Simulation summary

In the lab, unstrained SrTiO3 (perovskite, Pm-3m) shows a smallest direct gap of 3.75 eV (ellipsometry).
Q: What does hybrid DFT (HSE06) give for cubic SrTiO$_3$ in Pm$\bar{3}$m, #221 ([111] axis strained uniaxially by -4.5%)?
A: The calculated smallest direct gap is 3.311 eV.

Q: What does rev-vdW-DF2 give for Pb$_2$ZnO$_3$ in P4mm, #99?
A: The density is 8.139 g/cm³, the mean distance to the nearest neighbour is 2.187 Å, the lattice constant a is 4.007 Å and the mean distance from the Pb site to its 4 nearest neighbours is 2.347 Å.

Q: What does PW91 give for Na$_3$Li$_3$CdBr$_8$ in C2/m, #12 (biaxial ε$_∥$ = +0.75%, (100) plane)?
A: The mean electron mass is 0.40 electron masses.

Q: What does DFT (PBEsol) give for CoAg$_2$Cu in Ama2, #40 ([010] axis strained uniaxially by +1%)?
A: The volume is 14.0 Å³ per atom.

Experiment gives AlN (F-43m) a highest zone-centre phonon of 646 cm⁻¹ (film, infrared spectroscopic ellipsometry).
Q: What does DFT (PBE) give for AlN in F-43m (-2% uniaxial strain along [001]) (remark: without LO-TO splitting)?
A: The top optical phonon is 646 cm⁻¹.

Task: estimate the PBE0 result for La$_2$ScAlO$_6$ in P4/mmm, #123.
Answer: calculated band gap 5.10 eV

Experiment gives Cu2O (Pn-3m) a band gap of 2.17 eV (cubic, 298 K).
Task: estimate the HSEsol result for cuprite Cu$_2$O.
Answer: calculated band gap 2.08 eV

Q: What does DFT (PBEsol) give for HfW$_2$CN$_2$ in P3m1, #156 (at 12 GPa)?
A: The volume is 10.3 Å³ per atom.

Task: estimate the vdW-DF-cx result for Ca$_2$TlTaO$_6$ in P4/mmm, #123.
Answer: volume 14.2 Å³ per atom

Experimentally, unstrained ZnS (4-layer polytype, P63mc) has a volume of 19.81 Å³/atom (diffraction).
Task: estimate the Stillinger-Weber (force field) result for 4H-ZnS in P63mc (+1% biaxial strain in the (0001) plane).
Answer: volume 19.9 Å³ per atom

Q: What does DFT-LDA give for TiPS$_3$ in C2/m, #12?
A: The density of states within about 0.2 eV of the Fermi level is 0.582 states/eV per atom.

Task: estimate the DFT (r2SCAN) result for ScCdInO$_4$ in R3m, #160.
Answer: hole mass (harmonic mean over directions) 2.137 m_e

In the lab, unstrained SiO2 (P3121) shows a volume of 12.58 Å³/atom (diffraction).
Q: What does PET-OMat-S (machine-learned potential) give for α-quartz SiO$_2$ (biaxial ε$_∥$ = -0.5%, (0001) plane)?
A: The volume is 13.2 Å³ per atom.

Task: estimate the DFT (PBE) result for SnCO$_4$ in C2, #5 (at 7.5 GPa).
Answer: calculated smallest direct gap 1.254 eV

Task: estimate the DFT (PBEsol) result for AlGa$_2$As$_3$ in I$\bar{4}$m2, #119 (at the lattice parameters of AlGa$_2$P$_3$).
Answer: calculated band gap 1.10 eV

Task: estimate the DFT (PBEsol) result for bcc Al.
Answer: density of states within about 0.2 eV of the Fermi level 0.423 states/eV per atom and mean Fermi velocity 16.07 10⁵ m/s